{"formula": "chalcopyrite cadmium silicon diarsenide", "sg": "I-42d", "xc": "r2SCAN+D3", "remark": "of the electrons alone, at long wavelengths", "RI": 3.35, "birefringence δ": 0.0182}
{"formula": "BaNd2ZnO5", "sg": "I4/mcm", "xc": "r2SCANh", "remark": "4f levels left out", "calculated energy band gap [eV]": 4.33}
{"formula": "LiInS2", "sg": "Pna21", "xc": "r2SCAN+D4", "cell volume per atom [A^3/atom]": 22.6, "experiment": "volume 22.43 Å³/atom (diffraction)"}
{"formula": "rock-salt stannous telluride", "sg": "Fm-3m", "xc": "vdW-DF3-opt2", "E_f [eV/atom]": -0.30, "experiment": "formation enthalpy -60.67 kJ/mol, or -0.3144 eV/atom (298 K, mass spectrometry of the vapour)"}
{"formula": "YFe3", "sg": "R-3m", "xc": "LAK", "lattice parameter along the a axis [angstrom]": 5.330, "c-axis lattice parameter [angstrom]": 25.078, "experiment": "a = 5.133, c = 24.6 Å (PuNi3 type)"}
{"formula": "GaV4S8", "sg": "F-43m", "xc": "r2SCAN+D4", "cell volume per atom [A^3/atom]": 17.3, "experiment": "volume 17.34 Å³/atom (diffraction)"}
{"formula": "L12 Mn3Ir", "sg": "Pm-3m", "xc": "vdW-DF3-opt2", "lattice parameter along the a axis [angstrom]": 3.649, "experiment": "a = 3.778 Å (L12 ordered cubic)"}
{"formula": "Sr2CuO2Br2", "sg": "I4/mmm", "xc": "revPBE", "remark": "it relaxed far from the starting structure", "total magnetic moment per atom [μ_B/atom]": 0.00}